First-principles data

NiFe (R-3m, #166), under uniaxial strain of +1% in the [0001] direction, other dimensions fixed; GGA-PBEsol; net magnetic moment: 1.57 μB per atom [observed: unstrained NiFe (alloy, Fm-3m): saturation moment per atom 1.64 μB (magnetic induction)]
HFeO$_{2}$ (Pmn2$_{1}$, #31); GGA-PBE; net magnetic moment: 0.25 μB per atom
VGeO$_{4}$ (Cmmm, #65); GGA-PBEsol; net magnetic moment: 0.16 μB per atom
Ti$_{3}$CrN$_{4}$ (C2/m, #12); GGA-PBEsol; net magnetic moment: 0.13 μB per atom
FeCoPtNi (Pmmm, #47), -1.6% (001) biaxial strain; GGA-PBE; net magnetic moment: 1.38 μB per atom [observed: unstrained Fe0.25Co0.25Ni0.25Pt0.25 (alloy, Fm-3m): saturation moment per atom 1.464 μB (magnetization isotherm at 50 K)]
NiCoAl$_{2}$ (P4/mmm, #123), using the RuCoAl$_{2}$ cell parameters; GGA-PBEsol; net magnetic moment: 0.13 μB per atom
half-Heusler MnPtSn (F-43m); GGA-PBE; net magnetic moment: 1.22 μB per atom [observed: net moment 1.14 μB/atom]
VSnS$_{2}$Se$_{2}$, 2D form; GGA-PBE; net magnetic moment: 0.12 μB per atom
MnTe (Cmcm, #63), -2% axial strain in the [010] direction; GGA-PBEsol; net magnetic moment: 0.00 μB per atom
Ir$_{2}$Co$_{2}$P (Ccc2, #37); GGA-PBE; net magnetic moment: 0.66 μB per atom
L10 FePd, magnetic moments reversed on every other (100) plane; GGA-PBEsol; net magnetic moment: 0.00 μB per atom [observed: FePd (disordered fcc, Fm-3m): saturation moment per atom 1.5 μB (298 K, atomically disordered)]
RuCo$_{3}$Si$_{4}$ (R3, #146); GGA-PBEsol; net magnetic moment: 0.00 μB per atom
CoAgAl$_{2}$ (P4/mmm, #123); GGA-PBE (remark: not the ground state); net magnetic moment: 0.15 μB per atom
LaMn$_{2}$Ag$_{3}$ (P6/mmm, #191), using the LaMn$_{2}$Ni$_{3}$ cell parameters; GGA-PBEsol; net magnetic moment: 0.99 μB per atom
Fe$_{3}$CoPd$_{4}$Ni$_{4}$ (Pmm2, #25), -0.8% (001) biaxial strain; GGA-PBEsol; net magnetic moment: 1.19 μB per atom
CrSnO$_{4}$ (Cmmm, #65); GGA-PBEsol; net magnetic moment: 0.33 μB per atom
ZnMnTe2 (Pmmm), +2.25% biaxial strain in the (010) plane; DFT-LDA; net magnetic moment: 0.00 μB per atom
CoPdNi (P3m1); revTPSS; net magnetic moment: 0.94 μB per atom
FeCoPd (P3m1, #156), -2% axial strain in the [0001] direction; GGA-PBEsol; net magnetic moment: 1.57 μB per atom
TiWCo3Al3 (P-4m2); GGA-PBEsol; net magnetic moment: 0.26 μB per atom
SrV$_{2}$As$_{2}$ (P-3m1, #164), using the SrMn$_{2}$As$_{2}$ cell parameters; LAK; net magnetic moment: 0.00 μB per atom
Co$_{2}$RhNiP$_{2}$ (P-62m, #189), at 10 gigapascals; GGA-PBE; net magnetic moment: 0.06 μB per atom
K$_{6}$Mn$_{2}$O$_{5}$ (P4$_{2}$/mnm, #136); r2SCAN meta-GGA; net magnetic moment: 0.00 μB per atom
CuSnO$_{2}$ (Imma, #74), +2% (100) biaxial strain; GGA-PBEsol; net magnetic moment: 0.09 μB per atom
CrNiTi$_{2}$O$_{6}$ (R3, #146); GGA-PBE (remark: not the ground state); net magnetic moment: 0.40 μB per atom
VNbO$_{4}$ (Cmmm, #65); DFT-LDA; net magnetic moment: 0.28 μB per atom
K$_{2}$AgFeF$_{6}$ (Fm-3m, #225), -2% axial strain in the [111] direction; GGA-PBE (remark: not the ground state); net magnetic moment: 0.50 μB per atom
CrSb (Pnma), at 10 GPa; r2SCAN meta-GGA; net magnetic moment: 1.33 μB per atom
CrMnSb$_{2}$ (P-3m1, #164); GGA-PBE; net magnetic moment: 1.43 μB per atom
MnZnO2 (P-6m2); DFT-LDA (remark: not the ground state); net magnetic moment: 1.20 μB per atom
La$_{2}$Mn$_{3}$Ir$_{3}$Ge$_{4}$ (P2/m, #10), (001) plane strained biaxially by +1.5%, remaining dimensions unchanged; GGA-PBE; net magnetic moment: 0.63 μB per atom
MnFeNi$_{2}$P$_{2}$ (Pmn2$_{1}$, #31); r2SCAN meta-GGA; net magnetic moment: 0.79 μB per atom